Calculated properties

## Sc-Rh-In compound ScRh4In3 [No. 47], -3% uniaxial strain parallel to [010]
DFT-r2SCAN results
calculated band gap: 0.00 eV

## lanthanum bismuth telluride La2BiTe [No. 67]
DFT-PBEsol results
calculated band gap: 0.00 eV

## Mo-Au compound MoAu5 [No. 189], (0001) plane strained biaxially by +2%, remaining dimensions unchanged
DFT-HSE06 results
remark: doubtful: the cells may be in different spin or electronic states, so their differences needn't come from the stated change
density of states within about 0.2 eV of the Fermi level: 0.381 states/eV per atom
spin polarisation near the Fermi level: -4.47 %
largest spin moment on one atom: 2.892 μB
energy relative to the unstrained cell: -4.451 meV/atom
mean in-plane stress, positive in tension: 0.686 GPa

## U2N2S [No. 164]
DFT-r2SCAN results
net magnetic moment: 0.80 μB per atom

## hexaindium heptasulfide [No. 11], biaxial ε_∥ = -1.5%, (001) plane
DFT-HSE06 results
calculated band gap: 0.81 eV
experimental value: unstrained In6S7 (P21/m): band gap 0.64 eV (single crystal, electrical conductivity and Hall coefficient against temperature)

## Rb2AuCuTe2 [C2/m]
PET-OMat-S+D3(BJ) (machine-learned potential) results
volume: 37.3 Å³ per atom

## Mn4Co2SiGe [P-4m2]
DFT-r2SCAN results
remark: doubtful
density of states within about 0.2 eV of the Fermi level: 0.452 states/eV per atom
spin polarisation near the Fermi level: 99.99 %
largest spin moment on one atom: 3.111 μB

## In2Cu2NiAuTa2 [No. 115]
SevenNet-l3i5 (machine-learned potential) results
remark: doubtful: it relaxed to a cell whose proportions differ from the given one's by over 8%; without LO-TO splitting
highest zone-center phonon frequency: 214 cm⁻¹